Calculations on Re2WMoTe8 in Pm with PBE+D3(BJ) yield an a-axis length of 6.297 Å, a b lattice parameter of 3.418 Å, a c of 13.68 Å, a volumetric mass density of 9.474 g/cc, an avg. NN distance r_NN of 2.698 Å and a β angle of the conventional unit cell of 95.20 °.
With DFT (PBE), we obtain for Sc₄YAl₂N₇ in No. 160 (at 16 GPa) an a-axis length of 3.087 Å, a c of 52.69 Å, a volumetric mass density of 4.819 g/cc, an avg. NN distance r_NN of 2.159 Å, a shortest Al nearest-neighbour distance of 2.091 Å and a d_max from Al to its first coordination shell of 2.094 Å.
With DFT (PBEsol), we obtain for TaSbO₅ in No. 107 (at 15 GPa) an a-axis length of 5.269 Å, a c of 8.290 Å, a volumetric mass density of 5.523 g/cc, an avg. NN distance r_NN of 1.846 Å, a shortest Ta nearest-neighbour distance of 1.780 Å and a d_max from Ta to its first coordination shell of 1.886 Å.
With PBE+U, we obtain for A-site-ordered perovskite ErMn₄Cu₃O₁₂ an a-axis length of 7.405 Å.
Calculations on Fe7PtPd6 in P4/mmm (+0.75% biaxial strain in the (001) plane) with DFT (PBEsol) yield an a-axis length of 2.692 Å, a c of 25.73 Å, a volumetric mass density of 10.90 g/cc, an avg. NN distance r_NN of 2.645 Å, a shortest Pt nearest-neighbour distance of 2.651 Å and a d_max from Pt to its first coordination shell of 2.692 Å.
With PBE+D3(BJ), we obtain for Zr₂N₂ClBr in No. 25 an a-axis length of 3.566 Å, a b lattice parameter of 4.116 Å, a c of 8.372 Å, a volumetric mass density of 4.404 g/cc, an avg. NN distance r_NN of 2.321 Å and a shortest N nearest-neighbour distance of 2.140 Å.
With DFT (PBE), we obtain for TaVSe5 in I4mm an a-axis length of 6.665 Å, a c of 11.94 Å, a volumetric mass density of 3.927 g/cc, an avg. NN distance r_NN of 2.377 Å, a shortest Se nearest-neighbour distance of 2.348 Å and a d_max from Se to its first coordination shell of 2.483 Å.
Calculations on MgZnCd₂O₄ in No. 36 (-2.4% biaxial strain in the (010) plane) with r2SCAN meta-GGA yield an a-axis length of 6.616 Å, a b lattice parameter of 12.37 Å, a c of 5.354 Å, a volumetric mass density of 5.736 g/cc, an avg. NN distance r_NN of 2.013 Å and a shortest O nearest-neighbour distance of 1.942 Å.
Calculations on BaSn5 in P6/mmm with DFT (PBEsol) yield an a-axis length of 5.332 Å, a c of 7.057 Å, a volumetric mass density of 6.985 g/cc and an avg. NN distance r_NN of 3.147 Å. When it is measured, a = 5.37, c = 7.097 Å (hexagonal, single crystal, 300 K, single-crystal X-ray diffraction).
Calculations on Pb₂ZrTiO₆ in No. 25 (+1.5% uniaxial strain along [100]) with DFT (PBEsol) yield an a-axis length of 4.068 Å, a b lattice parameter of 7.921 Å, a c of 4.232 Å, a volumetric mass density of 7.910 g/cc, an avg. NN distance r_NN of 2.035 Å and a shortest Zr nearest-neighbour distance of 1.968 Å.
With DFT (PBEsol), we obtain for FePd in No. 221 (at 1.5 GPa) (remark: not the ground state) an a-axis length of 2.992 Å, a volumetric mass density of 10.06 g/cc, an avg. NN distance r_NN of 2.591 Å, a shortest Fe nearest-neighbour distance of 2.591 Å, a d_max from Fe to its first coordination shell of 2.591 Å and a relative change in volume ΔV/V_0 of -0.792 %.
With DFT (PBE), we obtain for K2SnTe3 in Cmce (-2.25% biaxial strain in the (010) plane) an a-axis length of 22.86 Å, a b lattice parameter of 8.905 Å, a c of 8.629 Å, a volumetric mass density of 4.384 g/cc, an avg. NN distance r_NN of 3.039 Å and a shortest Sn nearest-neighbour distance of 2.769 Å. As measured, K2SnTe3 (Cmce) has a = 23.151, b = 8.628, c = 8.654 Å (170 K, diffraction, on the paper's own axes).